DFT results

With PBE0, we obtain for PtCaO3 (space group Cmcm) a unit-cell parameter a of 3.119 Å, a cell length b of 9.947 Å and a lattice parameter c of 7.313 Å. In the lab, it shows a = 3.126, b = 9.92, c = 7.351 Å (diffraction, on the paper's own axes).

Calculations on bunsenite (nickel oxide) with rVV10 yield a TO phonon wavenumber at the Brillouin zone centre of 336 cm-1. Measurements on it find a zone-centre TO phonon of 401 cm⁻¹ (298 K, infrared absorption).